First-principles data

PBE+rVV10L+U run on CdMnTi2O6 (space group R3) finished: largest spin moment on one atom = 4.587 μB
DFT (PBE) run on SiO2 (silica) (space group Cc) (remark: without LO-TO splitting) finished: top optical phonon = 1210 cm-1; vs observed: SiO2 (P42/mnm): highest zone-centre phonon = 966.2 cm⁻¹ (Raman)
DFT (PBEsol) run on Ba2HfTiO6 (space group Fm-3m) (remark: doubtful: the cells may differ in a second way, such as a distortion that only some of them made, so their differences needn't come from the stated change) finished: volume = 13.4 Å³/atom
MACE-MPA-0 (machine-learned potential) run on BaPbZrSnO6 (space group Pmmm) finished: energy of formation = -2.45 eV/atom
DFT (r2SCAN) run on LaCuOSe (lanthanum copper oxyselenide) (space group P4/nmm), on the lattice of LaCuOTe finished: mean distance to the nearest neighbour = 2.503 Å, mean distance from the Se site to its 4 nearest neighbours = 2.584 Å
DFT (PBEsol) run on ordered In0.5Al1.5O3 (space group R3) (remark: without LO-TO splitting) finished: top optical phonon = 702 cm-1
MACE-MPA-0 (machine-learned potential) run on HfSi4C3Ge2 (space group P3m1) finished: energy of formation = -0.04 eV/atom
CHGNet 0.3.0 (machine-learned potential) run on NiO (nickel oxide) (space group R-3m) finished: bulk modulus = 137 GPa; vs observed: bulk modulus = 173.7 GPa (298 K, Voigt-Reuss-Hill average of measured pseudocubic elastic constants)
EAM (force field) run on fct iron platinum finished: bulk modulus = 214 GPa; vs observed: FePt (L1_0 tetragonal, P4/mmm): bulk modulus = 231 GPa (300 K, high-pressure synchrotron powder XRD)
DFT (PBE) run on ordered Si0.5Ge0.5 (space group Amm2) finished: hole mass (harmonic mean over directions) = 0.141 m_e
DFT (PBEsol) run on MnFeCo3Ni3 (space group R-3m) finished: lattice constant a = 4.926 Å, lattice constant c = 12.18 Å, density = 9.021 g/cm³, mean distance to the nearest neighbour = 2.463 Å, shortest distance from Co to its first shell of neighbours = 2.463 Å, longest distance from Co to its first shell of neighbours = 2.479 Å
DFT (PBE) run on CaMg2Sb2 (space group P-3m1) finished: density = 3.821 g/cm³, mean distance to the nearest neighbour = 2.951 Å, lattice constant a = 4.689 Å, lattice constant c = 7.582 Å, mean distance from the Sb site to its 7 nearest neighbours = 3.054 Å; vs observed: density = 3.95 g/cm³ (Al2CaSi2 type, direct density measurement), a = 4.649, c = 7.561 Å (polycrystal, powder X-ray diffraction)